DFT results

| Crystal | Space group | System | Method | Remark | Result | observed |
|---|---|---|---|---|---|---|
| monoclinic Tl15Sr16AuBr32Cl16 | Cm | - | r2SCAN+rVV10 | - | bulk elastic modulus 23 GPa | - |
| monoclinic ZnNiSi2O6 (010) surface | C2/c | - | r2SCAN+U | - | specific surface energy 0.98 J/m² | - |
| tetragonal VTe | P4/nmm | - | r2SCAN+rVV10 | - | volume 25.4 A^3/atom | VTe (P63/mmc): volume 20.61 Å³/atom (diffraction) |
| hexagonal ZrAl26B54 | P6/mmm | - | r²SCAN | - | volume 8.6 A^3/atom | - |
| hexagonal Re3C2 | P6_3/mmc | - | r²SCAN | - | volume 10.9 A^3/atom | - |
| tetragonal Fe4SiSb2 | I4/mcm | - | r²SCAN | - | volume 15.3 A^3/atom | - |
| triclinic GaAl3Te6 | P1 | point defect Vac_Te | the study of a defect in HSE06 (with r2SCAN+rVV10's lattice and size correction) | - | defect acceptor ionization energy EA − EV calculated with HSE06 1.46 eV; distance of the deepest anion-vacancy transition level from the closest band edge in HSE06 0.34 eV | - |
| orthorhombic CsNaWOF6 | Cmc2_1 | - | HSE06 | - | theoretical band-gap energy 6.94 eV | - |
| monoclinic TiVMoN3 (101) surface | P2_1/m | - | r²SCAN | - | specific surface energy 2.39 J/m² | - |
| monoclinic ScZr3C3 | C2/m | - | r2SCAN+rVV10 | - | shear modulus μ 98 GPa; Young's modulus E 241 GPa | - |
| trigonal Ca2Mg7As3P3 | P31m | - | r²SCAN | - | heat of formation -1.01 eV per atom | - |
| cubic Ir2AgSn (111) surface | Fm-3m | slab: large | r²SCAN | - | E_ads of H2O (r2SCAN) -0.36 eV; E_ads of NH3 (r2SCAN) -0.50 eV; r²SCAN relative adsorption energy ΔΔE_ads(H2O − NH3) 0.14 eV | - |
| trigonal In25Se24 | P-31m | - | r2SCAN+rVV10 | - | theoretical density 5.18 g/cc; formation energy ΔEcp relative to the most competing phases 47 meV/atom; cohesive energy per atom 3.27 eV per atom; D(EF) 0.13 per eV per atom | - |
| trigonal Cd3Te2S (10-10) surface | P3m1 | - | r²SCAN | - | specific surface energy 0.37 J/m² | - |
| UTa3 | Fm-3m | (111) surface | r2SCAN+rVV10 | - | specific surface energy 2.74 J/m² | - |
| cubic LiCoAl2 | Fm-3m | - | r²SCAN | - | volume 12.3 A^3/atom | - |
| hexagonal MnFeP (10-11) surface | P-62m | - | r²SCAN | - | specific surface energy 1.72 J/m² | - |
| CaBiO2Cl | P21/m | - | r2SCAN+rVV10 | - | heat of formation -2.29 eV per atom | - |
| WGaB | Cmcm | - | r²SCAN | - | theoretical density 12.62 g/cc; formation energy ΔEcp relative to the most competing phases 116 meV/atom; cohesive energy per atom 5.81 eV per atom; D(EF) 0.19 per eV per atom | - |
| Ba15V32Sb2O83(SeO3)15 | Pm | - | r²SCAN | - | theoretical density 4.39 g/cc; formation energy ΔEcp relative to the most competing phases 13 meV/atom; cohesive energy per atom 5.35 eV per atom | - |
| rhombohedral ScAl7O12 | R3c | - | r²SCAN | - | bulk elastic modulus 242 GPa | - |
| triclinic Zn15Hf16RuO48 (011) surface | P1 | - | r²SCAN | perhaps lowered by a distortion | specific surface energy 1.57 J/m² | - |
| Cd3ZnO4 | Pmn21 | - | r²SCAN | - | net magnetic moment μ 0.00 μB/atom | - |
| rhombohedral Tl2Ta4O11 | R-3c | point defect N_O | the study of a defect (r2SCAN, against HSE06's band edges, with one trapped carrier's self-interaction removed) | - | defect formation energy E_f (EF at midgap, most favorable chemical potentials) 1.89 eV | - |
| tetragonal NaRh5P3 | P4/nmm | - | r²SCAN | - | net magnetic moment μ 0.00 μB/atom | - |
| hexagonal Ca3AuAl3Ge2 | P-62m | face: (0 0 1) | a learned potential, on slabs that it relaxed and DFT didn't | - | area-weighted surface energy of the Wulff shape (MLIP-relaxed slabs, no DFT relaxation) 1.17 J/m²; area fraction of the dominant facet family in the Wulff shape (MLIP-relaxed slabs, no DFT relaxation) 31 %; flatness of the Wulff construction from slabs optimized with a machine-learned interatomic potential and not with DFT 1; Wulff shape elongation (MLIP-relaxed slabs, no DFT relaxation) 1.11; sphericity Ψ of the Wulff construction from slabs optimized with a machine-learned interatomic potential and not with DFT 0.97; proportion of the equilibrium habit covered by {001} faces, based on MLP-relaxed slabs without DFT re-relaxation 0.00 % | - |
| hexagonal TlTa7O19 | P-6c2 | - | r²SCAN | - | theoretical band-gap energy 1.51 eV | - |
| hexagonal Sc2O2S | P6_3/mmc | - | r²SCAN | - | heat of formation -3.34 eV per atom | formation enthalpy -1828 kJ/mol (hexagonal, 298 K) |
| tetragonal HfSiO4 | I4_1/amd | point defect Ag_i | r2SCAN, against HSE06's band edges | - | EC − ED 1.95 eV; acceptor charge transition level referenced to the VBM 5.30 eV; energy separation between the deepest defect level and the nearest band edge 1.95 eV | - |
| tetragonal BaScHf2N4 | P4/nmm | - | r²SCAN | - | volume 15.0 A^3/atom | - |
| CaMg2Mn2(CN2)5 | C2/m | - | r2SCAN+rVV10 | - | net magnetic moment μ 0.00 μB/atom | - |
| trigonal Co2Ni | P-3m1 | - | r²SCAN | - | net magnetic moment μ 1.43 μB/atom | - |